| Formula | Symmetry | Case | Theory | Calculated band gap E<sub>g</sub> [eV] | expt. |
|---|---|---|---|---|---|
| hexagonal tungsten disulfide | P6<sub>3</sub>/mmc | biaxially strained by +1.2% in the (0001) plane | GW (G0W0@PBE) | 1.37 | unstrained WS2 (layer-type, P63/mmc): band gap = 1.35 eV |
| Na2O | Fm-3m | -1.2% uniaxial strain along [111] | LDA | 2.20 | - |
| tetragonal ordered Hf<sub>0.5</sub>Ti<sub>0.5</sub>S<sub>2</sub> | P-4m2 | - | HSE | 1.04 | - |
| orthorhombic CdZnSSe | Pmc2<sub>1</sub> | [010] axis strained uniaxially by +2.4% | PBEsol+D3(BJ) | 0.86 | Cd0.5Zn0.5S0.5Se0.5 (wurtzite, P63mc): band gap = 2.43 eV (film, 300 K, optical transmission) |
| rutile magnesium fluoride | - | biaxially strained by -0.8% in the (001) plane | GW (G0W0@PBE) | 11.21 | unstrained MgF2 (P42/mnm): band gap = 12.4 eV (reflectance) |
| orthorhombic titanium manganese silicide TiMnSi<sub>2</sub> | Pmn2<sub>1</sub> | - | r²SCAN | 0.00 | - |
| PbSb2O6 | P-31m | at 6 GPa | HSE06@PBE | 2.96 | PbSb2O6 (P-31m) at ambient pressure: band gap = 3.54 eV (powder, UV-vis diffuse reflectance) |
| monoclinic Ru-Ir-Co compound RuIrCo<sub>2</sub> | C2/m | [010] axis strained uniaxially by -1.6% | GGA-PBE | 0.00 | - |